Calculated properties

With DFT (r2SCAN), we obtain for Ta$_{2}$ZnSr$_{3}$O$_{9}$ (#164) a mass density of 7.13 g/cc, an energy above the convex hull of competing phases of -11 meV atom⁻¹ and an energy of cohesion of 6.32 eV/atom.
With DFT (r2SCAN), we obtain for PbRh$_{3}$CsS$_{2}$ (#166) a heat of formation of -0.46 eV/atom.
With the Bethe-Salpeter equation (on r2SCAN's bands), we obtain for AcHO (P4/nmm) a S$_{1}$ exciton binding energy (BSE) of 0.357 eV and an energy difference ΔE between the first non-dark singlet state and the lowest singlet state of 200 meV.
Calculations on PdRe$_{3}$ (#194) with DFT (r2SCAN) yield a heat of formation of -0.06 eV/atom.
With r2SCAN with independent particles and G0W0's gap, where absorption reaches 1 per μm, we obtain for TiAlLiO$_{4}$ (#91) a photon energy at which the absorption coefficient reaches 1 μm⁻¹ of 5.72 eV.
With r2SCAN+rVV10, we obtain for ScAuS$_{2}$ (#194) a heat of formation of -1.37 eV/atom.
Calculations on AgHg2AlS4 (I-42m) with DFT (r2SCAN) yield a mass density of 5.85 g/cc and an energy above the convex hull of competing phases of 17 meV atom⁻¹.
With r2SCAN+rVV10, we obtain for In$_{2}$BeI$_{4}$ (#4) a magnetization M of 0.00 μB per atom.
Calculations on WSbAsO$_{6}$ (#7) with at 0 K, r2SCAN yield a largest clamped electro-optic coefficient of 18.03 pm/V, a constant-strain EO figure of merit n³r in the most favorable direction of 197.9 pm/V and a maximum ratio of clamped n³r to the dielectric constant in the field direction of 9.55 pm/V.
Calculations on Li3NiNCl (Imm2) with DFT (r2SCAN) yield a magnetization M of 0.01 μB per atom.
Calculations on GaInTe$_{5}$ (#82) with r2SCAN+rVV10 (remark: without LO-TO splitting) yield a highest-frequency Γ mode without LO–TO splitting of 215 cm^-1.
Calculations on Ga$_{2}$Ni$_{3}$Ge (#191) with DFT (r2SCAN) yield a r2SCAN square-wire resistivity ρ (w = 8 nm, T = 300 K) of 10.7 μΩ·cm.
As measured, BN (F-43m) has a volume of 5.91 Å³/atom (diffraction). With r2SCAN+D4, we obtain for BN (#187) a mean atomic volume of 8.9 A^3/atom.
Calculations on MnSe (#194) with r2SCAN+rVV10, averaged at 300 K yield a ⟨m$_{h}$*⟩ of 0.51 m_0.
Calculations on GaScN$_{2}$ (#156) with r2SCAN+rVV10 yield a mean atomic volume of 11.6 A^3/atom.
With DFT (r2SCAN), we obtain for Ag$_{3}$InC$_{6}$N$_{6}$ (#162) a mean atomic volume of 19.6 A^3/atom.
Calculations on Zn3MoN4 (Pmn21) with DFT (r2SCAN) yield a highest hole effective mass in any crystal direction of 2.02 m_0, a separation ΔE between the top valence band and the next lower band at the hole band edge of 0.46 eV, a smallest vertical gap to the next band up among states near the conduction band edge of 0.00 eV, a minimum splitting between the top two valence bands near the VBM of 0.39 eV, an average effective mass of the heavier carrier of 1.96 m_0 and a heavier-to-lighter carrier mean effective mass ratio of 1.16.
With DFT (r2SCAN), we obtain for Li$_{4}$CsCl$_{5}$ (#26) a magnetization M of 0.00 μB per atom.
With r2SCAN+rVV10, we obtain for UK$_{2}$O$_{4}$ (#139) a mass density of 5.15 g/cc, an energy above the convex hull of competing phases of -62 meV atom⁻¹ and an energy of cohesion of 5.62 eV/atom.
Calculations on GaZnSiAs$_{3}$ (#8) with r2SCAN+rVV10 yield a heat of formation of -0.31 eV/atom.
With r2SCAN+rVV10, we obtain for 2H-AlCuO$_{2}$ a heat of formation of -2.33 eV/atom.
With r2SCAN+rVV10, we obtain for InKIBr$_{3}$ (#9) a mean atomic volume of 38.7 A^3/atom.
Measurements on NbN (phase not stated) find a superconducting temperature of 16 K. Calculations on anti-NiAs-type NbN with anisotropic Eliashberg theory in PBEsol yield a superconducting transition temperature from anisotropic Eliashberg theory of 0.0 K.
Calculations on SnMg$_{2}$Ba$_{2}$N$_{4}$ (#72) (start: r²SCAN) with G0W0@r2SCAN yield a smallest direct energy gap from single-shot GW with r²SCAN orbitals and eigenvalues of 2.91 eV and an offset of the smallest direct gap above the band gap in G0W0 starting from r2SCAN of 0.00 eV.